{"formula": "GeIrP", "sg": "Pmn21", "xc": "HSE06", "theoretical minimum direct energy gap [eV]": 1.09, "calculated density [g/cm3]": 10.44, "energy relative to competing phases [meV per atom]": 10}
{"formula": "O5Sn2Zn", "sg": "Pmn21", "xc": "HSE06", "theoretical minimum direct energy gap [eV]": 3.00, "calculated density [g/cm3]": 6.66, "energy relative to competing phases [meV per atom]": 18}
{"formula": "BaInNaTe2", "sg": "P3m1", "xc": "HSE06", "theoretical minimum direct energy gap [eV]": 1.81, "theoretical electronic band gap E_g with SOC included [eV]": 1.54}
{"formula": "BiCdO3", "sg": "R3", "xc": "HSE06", "theoretical minimum direct energy gap [eV]": 2.17}
{"formula": "TlAl2As3", "sg": "Cmc21", "xc": "HSE06", "theoretical minimum direct energy gap [eV]": 1.46}
{"formula": "BaBiKO6W", "sg": "P21/m", "xc": "r2SCAN", "theoretical minimum direct energy gap [eV]": 3.21}
{"formula": "CsBr2Cl5", "sg": "P-1", "xc": "HSE06", "theoretical minimum direct energy gap [eV]": 2.57, "theoretical electronic band gap E_g with SOC included [eV]": 2.54}
{"formula": "InNaO2", "sg": "R-3m", "xc": "HSE06", "theoretical minimum direct energy gap [eV]": 3.67, "theoretical electronic band gap E_g with SOC included [eV]": 3.59, "expt.": "band gap 3.9 eV (powder), band gap 3.9 eV (rhombohedral delafossite, powder, diffuse reflectance spectroscopy)"}
{"formula": "Gd2O11Po4", "sg": "C2/c", "xc": "HSE06", "theoretical minimum direct energy gap [eV]": 3.33, "theoretical electronic band gap E_g with SOC included [eV]": 2.54}
{"formula": "scheelite-type O4SiZr", "xc": "HSE06", "theoretical minimum direct energy gap [eV]": 6.14, "calculated density [g/cm3]": 5.19, "expt.": "density 5.16 g/cm³ (reidite, scheelite type)"}
{"formula": "Li2O3Ti", "sg": "R-3c", "xc": "HSE06", "theoretical minimum direct energy gap [eV]": 4.01, "calculated density [g/cm3]": 3.68, "energy relative to competing phases [meV per atom]": 113, "expt.": "Li2O3Ti (C2/c): density 3418 kg/m³"}
{"formula": "CaFe2O4-type BaLa2O4", "xc": "PBE0", "theoretical minimum direct energy gap [eV]": 5.40, "theoretical electronic band gap E_g with SOC included [eV]": 5.27, "calculated density [g/cm3]": 6.36, "energy relative to competing phases [meV per atom]": 1}
{"formula": "Li4Tl(CN2)2(NH2)", "sg": "Cmm2", "xc": "HSE06", "theoretical minimum direct energy gap [eV]": 3.15}
{"formula": "O6PbTeTi", "sg": "Pna21", "xc": "HSE06", "theoretical minimum direct energy gap [eV]": 3.07}
{"formula": "AgIn3Te5", "sg": "R3", "xc": "HSE06", "theoretical minimum direct energy gap [eV]": 1.74, "theoretical electronic band gap E_g with SOC included [eV]": 1.48, "expt.": "Ag0.5In1.5Te2.5 (alloy): smallest direct gap 0.97 eV (298 K); AgIn3Te5 (sphalerite, F-43m): band gap 1.1 eV"}
{"formula": "Mg6O8Si", "sg": "Fm-3m", "xc": "HSE06", "theoretical minimum direct energy gap [eV]": 6.87, "calculated density [g/cm3]": 3.50, "energy relative to competing phases [meV per atom]": 39}
{"formula": "RhSnSbO6", "sg": "P42nm", "xc": "r2SCAN", "theoretical minimum direct energy gap [eV]": 1.33}
{"formula": "Gd2W3O12", "sg": "Ia-3d", "xc": "HSE06", "theoretical minimum direct energy gap [eV]": 6.24, "calculated density [g/cm3]": 5.12, "energy relative to competing phases [meV per atom]": 21, "expt.": "Gd2W3O12 (C2/c): density 7470 kg/m³, or 7.47 g/cm³"}
{"formula": "Cl2Mo2O5", "sg": "Cmc21", "xc": "HSE06", "theoretical minimum direct energy gap [eV]": 3.15, "theoretical electronic band gap E_g with SOC included [eV]": 3.14}
{"formula": "N6Sc5Y", "sg": "C2/m", "xc": "r2SCAN", "theoretical minimum direct energy gap [eV]": 1.17}
{"formula": "MgN2Zr", "sg": "R-3m", "xc": "HSE06", "theoretical minimum direct energy gap [eV]": 3.17}
{"formula": "AsKSnTe", "sg": "P4/mbm", "xc": "HSE06", "theoretical minimum direct energy gap [eV]": 0.73}
{"formula": "Bi2MgO2F4", "sg": "P21/c", "xc": "HSE06", "theoretical minimum direct energy gap [eV]": 4.44, "calculated density [g/cm3]": 7.66, "energy relative to competing phases [meV per atom]": -1}
{"formula": "AlCl2Te2Y", "sg": "P2/c", "xc": "HSE06", "theoretical minimum direct energy gap [eV]": 3.13}
{"formula": "BaGa2Al2Se7", "sg": "Pmn21", "xc": "HSE06", "theoretical minimum direct energy gap [eV]": 2.93}
{"formula": "CuCd2GaTe4", "sg": "I-4", "xc": "HSE06", "theoretical minimum direct energy gap [eV]": 1.32}
{"formula": "BeI4Sr", "sg": "Pnna", "xc": "HSE06", "theoretical minimum direct energy gap [eV]": 4.65, "theoretical electronic band gap E_g with SOC included [eV]": 4.29}
{"formula": "Ba3PdO4", "sg": "Pmmm", "xc": "HSE06", "theoretical minimum direct energy gap [eV]": 2.33, "theoretical electronic band gap E_g with SOC included [eV]": 1.71}
{"formula": "O16PdPo7", "sg": "C2", "xc": "HSE06", "theoretical minimum direct energy gap [eV]": 2.35}
{"formula": "Ca3Cl12Ge2", "sg": "C2/m", "xc": "HSE06", "theoretical minimum direct energy gap [eV]": 4.88}
{"formula": "GeSeSnTe", "sg": "Pmn21", "xc": "HSE06", "theoretical minimum direct energy gap [eV]": 1.16}
{"formula": "O8Sn3Zr", "sg": "Immm", "xc": "HSE06", "theoretical minimum direct energy gap [eV]": 3.56}